Computed values

At the r2SCAN level, a neutral C interstitial in Ti3Mo3Al2 [R32] (32-atom cell, from the pure elements) shows a formation energy E_f of 0.7 eV. According to r2SCAN, a Na-for-Zr substitution (NaZr) in rhombohedral Zr3O [R-3c, rhombohedral] (site fraction 1/24) has a substitution energy E_sub of 2.3 eV. At the HSE06 level, Pd substituting for Si in orthorhombic MgSiN2 [Pna21] (1 in 8) shows a theoretical largest energy gap near the Fermi level of 2.407 eV, a theoretical E_LUMO − E_HOMO of 1.433 eV, a total magnetization of the cell of 2 μ_B and a maximum atom-resolved spin moment of 0.799 μ_B. In experiments on undoped MgSiN2 (wurtzite-type superstructure, orthorhombic, Pna21), the band gap is 5.6 eV (powder, X-ray absorption and emission spectroscopy). According to rev-vdW-DF2, trigonal SrPbZn2O2S2 [P3m1, trigonal] has a formation energy per atom of -1.5 eV per atom. At the PBEsol+DMFT level, neutral interstitial H (H_i) in hexagonal La3MnGaS7 [P63, hexagonal] (supercell size: 24 atoms) (remark: not the ground state) shows a long-time d-shell moment in the paramagnet (maximum over sites) of 4.744 μ_B and a maximum instantaneous local moment of a d shell of 4.772 μ_B. At the HSE06 level, a (1 0 0)-oriented monoclinic RuCu5 surface [C2/m, monoclinic] (7.7 Å thin film) shows a theoretical E_gap of 0.0 eV. At the MS-PBEl level, a (1 0 0)-oriented monoclinic Pt3Pd7 surface [C2/m, monoclinic] (13.7 Å thin film) shows an electronic DOS in a window of about ±0.2 eV centered on the Fermi energy of 1.807 states/eV per atom. At the HSE06 level, a (100)-oriented film of AgBS2 (roughly 13 angstroms thick, using the ordered phase's crystallographic axes, outermost sulfur atoms replaced by tellurium) shows a CBM depth below vacuum of 3.9 eV. At the SevenNet-l3i5 (machine-learned potential) level, a Ge-for-Si substitution (GeSi) (site 4 of 6) in tetragonal Si11C [P-4m2, tetragonal] (site fraction 1/44) shows a substitution energy E_sub of 0.1 eV. At the HSE06 level, a neutral Sb vacancy (4-fold site) in Ca3Ni2Zn2Sb4 [P-3m1] (33-atom cell) shows an electronic DOS in a window of about ±0.4 eV centered on the Fermi energy of 0.369 states/eV per atom. At the r2SCAN level, a neutral Au vacancy (VAu) (site 3 of 5) in tetragonal Au14AgAl [P4/mmm, tetragonal] (32-atom supercell, elemental reference states) shows a formation energy E_f of 0.5 eV. At the r2SCAN level, a Mg-for-Y substitution (MgY) in perovskite YTiO3 (site fraction 1/8) shows a total magnetization of the cell of 7 μ_B and a maximum atom-resolved spin moment of 0.668 μ_B.